Task: estimate the rev-vdW-DF2 result for HfPtS4 (P2/m, #10).
Answer: hole conductivity effective mass (directional harmonic mean) 0.572 m₀

Task: estimate the SevenNet-l3i5 (machine-learned potential) result for LaCr2B6 (Immm).
Answer: lowest zone-centre optic mode frequency (negative when imaginary) 142.5 cm^-1

Task: estimate the DFT-LDA result for ScFeGe (P-62m, #189).
Answer: theoretical bandgap energy 0.00 eV

Q: What does SevenNet-l3i5 (machine-learned potential) give for hcp Co (P63/mmc) (started as P-3m1)?
A: The volume per atom is 10.8 A^3/atom.
As measured, it has a volume of 11.07 Å³/atom (diffraction).

Task: estimate the PBE+U result for Gd5Co6In11 (Cmmm).
Answer: lattice parameter a 14.61 Å, lattice parameter b 14.65 Å and lattice parameter c 4.340 Å

Q: What does DFT-LDA give for NiSi (P63/mmc)?
A: The volume per atom is 14.7 A^3/atom.
In experiments on NiSi (Pnma), the volume is 12.15 Å³/atom (diffraction).

Q: What does PET-OMat-S (machine-learned potential) give for HfMoN2 (P-6m2)?
A: The elastic constant C44 is 171.2 GPa, the Poisson's ratio ν_H in the Hill approximation is 0.247, the longitudinal wave velocity of the polycrystalline aggregate is 6.855 km s⁻¹, the isotropic aggregate V_S is 3.976 km s⁻¹ and the Debye temperature derived from elastic moduli is 592.0 K.

Task: estimate the PW91 result for TaNbAsP (Imm2, #44) (+2% uniaxial strain along [100]) (remark: doubtful).
Answer: electronic DOS in a window of about ±0.2 eV centered on the Fermi energy 0.151 states/eV per atom

Q: What does GGA-PBEsol give for Pb2AlTaO6 (P4/mmm, #123) (+3% shear strain between [001] and [110]) (remark: doubtful: the differences between the cells may be largely numerical noise or rounding)?
A: The hole conductivity effective mass (directional harmonic mean) is 0.454 m₀.

Q: What does SevenNet-0+D3(BJ) (machine-learned potential) give for CsNaF2 (R-3m)?
A: The elastic constant C44 is 19.05 GPa.

Q: What does GGA-PBEsol give for alpha-PbO (P4/nmm, #129)?
A: The theoretical bandgap energy is 1.23 eV.
In experiments on PbO (P4/nmm), the band gap is 1.9 eV (tetragonal alpha-PbO, optical measurement).

Q: What does GGA-PBE give for Ta2O5 (Pmmn)?
A: The theoretical bandgap energy is 2.36 eV.
Experiment gives Ta2O5 (phase not stated) a band gap of 4.0 eV (n-type).

Q: What does GGA-PBEsol give for wurtzite Si0.5Ge0.5?
A: The effective mass of electrons is 0.27 m₀.

Q: What does TPSS give for In3Al2P2Sb3 (Imm2, #44)?
A: The theoretical E_g (direct) is 0.319 eV.

Task: estimate the GGA-PBE result for In2GaAlAs4 (P-4m2, #115).
Answer: lattice parameter a 4.211 Å, lattice parameter c 11.94 Å, density ρ 4.910 g/cm3 and average distance from each atom to its closest neighbor 2.547 Å

Q: What does r2SCAN+rVV10 give for TaSi3C3Sn (P3m1, #156) (remark: doubtful: it includes the strain energy of another functional's geometry)?
A: The ΔE_f is 0.37 eV/atom.

Q: What does PBE+D3(BJ) give for KAgO2 (Cmcm, #63)?
A: The theoretical bandgap energy is 1.13 eV.

Task: estimate the PW91+SOC result for a freestanding sheet of ZrSnS4.
Answer: theoretical E_g (direct) 0.895 eV

Q: What does GGA-PBE give for Ni4As3Bi (Pmm2, #25)?
A: The lowest zone-centre optic mode frequency (negative when imaginary) is -30.36 cm^-1.

Task: estimate the PBE+D3(BJ) result for SnTe2 (P6_3mc, #186).
Answer: bulk modulus 48 GPa

Q: What does MACE-MPA-0 (machine-learned potential) give for TaNbW2S8 (P-6m2, #187) (remark: doubtful: it includes the strain energy of another functional's geometry)?
A: The ΔE_f is -0.90 eV/atom.

Q: What does MACE-MPA-0 (machine-learned potential) give for a freestanding sheet of Sn2TeSSe2 (-0.75% biaxial strain in its plane)?
A: The E_strain is 1.062 meV per atom and the mean in-plane 2D stress (positive = tensile) is -0.526 N/m.

Q: What does GGA-PBE give for stannite-type Cu2CdSiTe4?
A: The volume per atom is 28.9 A^3/atom.

Task: estimate the SCAN result for rock-salt YS (Fm-3m, #225).
Answer: volume per atom 21.0 A^3/atom
Experimentally, it has a volume of 20.65 Å³/atom (diffraction).